DFT (PBEsol) run on O4 Ti1 W1 (Cmmm, no. 65), uniaxial strain ∥ [001]: +1%, transverse dimensions constant finished: density of electronic states g(E) within roughly 0.2 eV on either side of the Fermi level = 0.601 states/eV per atom, E_strain = 1.195 meV per atom, uniaxial stress σ (positive in tension) = 3.964 GPa
hybrid DFT (HSE06) run on Hf2 O6 Zr1 (P-3m1, no. 164) finished: theoretical minimum direct band gap = 5.402 eV
DFT (r2SCAN) run on AlB2-type niobium diboride finished: elastic stiffness constant C13 = 190.7 GPa, elastic stiffness constant C33 = 448.8 GPa, elastic stiffness constant C44 = 224.6 GPa, VRH Poisson's ratio = 0.213, polycrystalline longitudinal sound velocity = 9.178 km s⁻¹, transverse elastic wave velocity in the polycrystal = 5.544 km s⁻¹
SCAN run on WAg (R-3m) (remark: doubtful: it includes the strain energy of another functional's geometry) finished: formation enthalpy = 0.68 eV atom⁻¹
DFT (PBE) run on Mg1 Pb1 S1 Se1 (R3m, no. 160), (11-20) biaxial strain, ε = -0.8% (remark: without LO-TO splitting) finished: highest phonon wavenumber at q = 0 (without LO–TO splitting) = 226 cm-1
DFT (PBE) run on Ga2 In1 O6 Sc1 (P-3m1, no. 164) finished: volume per atom = 11.8 Å^3/atom
DFT (LDA) run on CrVO4 (chromium orthovanadate) (Cmcm, no. 63), in the CrPO4 lattice finished: magnetic moment per atom = 0.50 μB/atom
hybrid DFT (HSE06) run on Hf1 S8 Sn2 V1 (C2/m, no. 12) finished: magnetic moment per atom = 0.08 μB/atom
DFT (PBEsol) run on GeO2 (germanium oxide) (Fddd, no. 70) (remark: doubtful) finished: volume per atom = 16.5 Å^3/atom; vs measured: GeO2 (P42/mnm): volume 9.26 Å³/atom (diffraction)
PBE+D3(BJ) run on Al1 Ga1 In2 P4 (P1, no. 1), Cm ordering, 54% unlike pairs finished: volume per atom = 22.9 Å^3/atom
DFT (PBEsol) run on O5 Sn1 W1 (I4mm, no. 107) finished: formation enthalpy = -1.75 eV atom⁻¹
MACE-MPA-0 (machine-learned potential) run on L11 CoPt finished: elastic Debye temperature θD = 366.3 K
PET-OMat-S (machine-learned potential) run on In2GaN3 (I4/mmm) finished: volume per atom = 12.1 Å^3/atom
hybrid DFT (HSE06) run on Ag1 Cd1 O4 V1 (Pnma, no. 62), -3.6% [001] uniaxial strain finished: theoretical minimum direct band gap = 3.538 eV
r2SCAN+D3(BJ) run on γ-trisilicon tetranitride, (110) biaxial strain, ε = +1.6% finished: electron effective mass = 0.38 mₑ; vs measured: Si3N4 (amorphous): electron mass 0.5 m_e (film, approximate value)
DFT (PBEsol) run on Hf2 Nb1 O8 Zr1 (Amm2, no. 38), (010) biaxial strain, ε = +1% finished: cell parameter a = 3.592 angstrom, unit-cell parameter b = 7.055 angstrom, lattice constant c = 10.31 angstrom, density ρ = 8.508 g/cm^3, mean distance to the closest neighbouring atom = 2.047 angstrom, shortest Nb–neighbor distance in the first coordination shell = 2.025 angstrom
DFT (PBEsol) run on L12 AuAg3 finished: volume per atom = 16.7 Å^3/atom
HSE06@PBE run on ordered Mg0.5Zn0.5O (P3m1, no. 156), 3 GPa finished: theoretical energy band gap = 3.67 eV; vs measured: Mg0.5Zn0.5O (alloy, P63mc): band gap 4.5 eV (film)
SCAN run on HgBe3S3Se (P3m1) (remark: doubtful: it includes the strain energy of another functional's geometry) finished: formation enthalpy = -0.83 eV atom⁻¹
PBE0@PBE run on Al1 As5 Ga7 P3 (Cm, no. 8), (001) biaxial strain, ε = +1.6% finished: theoretical minimum direct band gap = 2.200 eV
rSCAN run on Au2 In1 Sb3 (P3m1, no. 156), 1.5 GPa finished: density of electronic states g(E) within roughly 0.2 eV on either side of the Fermi level = 0.468 states/eV per atom
DFT (r2SCAN) run on Ag1 Al3 (Cmmm, no. 65) finished: density ρ = 4.816 g/cm^3, mean distance to the closest neighbouring atom = 2.807 angstrom, cell parameter a = 5.614 angstrom, unit-cell parameter b = 7.946 angstrom, lattice constant c = 2.919 angstrom, mean bond length between the Al site and its 12 nearest neighbours = 2.845 angstrom
MACE-MPA-0 (machine-learned potential) run on Al2 As3 Ga3 N2 (R3m, no. 160) finished: formation enthalpy = -0.26 eV atom⁻¹
PET-OMat-S (machine-learned potential) run on ZnGa2Se4 (zinc selenogallate) (C2, no. 5) finished: volume per atom = 25.1 Å^3/atom